Task: estimate the PBEsol result for Ti5GaSb2 in I4/mcm.
Answer: mean atomic volume 17.2 A^3/atom

Q: What does PBEsol give for Sc10Sb5As3Se2 in Pm?
A: The mean atomic volume is 22.1 A^3/atom.

Task: estimate the MEAM (force field) result for FeMn2CoNi8 in P-31m.
Answer: mean atomic volume 11.3 A^3/atom

Task: estimate the PET-OMat-S (machine-learned potential) result for ScPdCu4 in F-43m.
Answer: mean atomic volume 13.8 A^3/atom

Q: What does PBEsol give for MnAl in P4/mmm?
A: The mean atomic volume is 12.7 A^3/atom.

Task: estimate the SevenNet-0 (machine-learned potential) result for cubic ZrN.
Answer: mean atomic volume 12.3 A^3/atom
Measurements on it find a volume of 11.99 Å³/atom (diffraction).

Q: What does r2SCAN give for Al2S3 in C2/m?
A: The mean atomic volume is 18.9 A^3/atom.

Task: estimate the rev-vdW-DF2 result for Bi4SeS2 in C2/m.
Answer: mean atomic volume 29.1 A^3/atom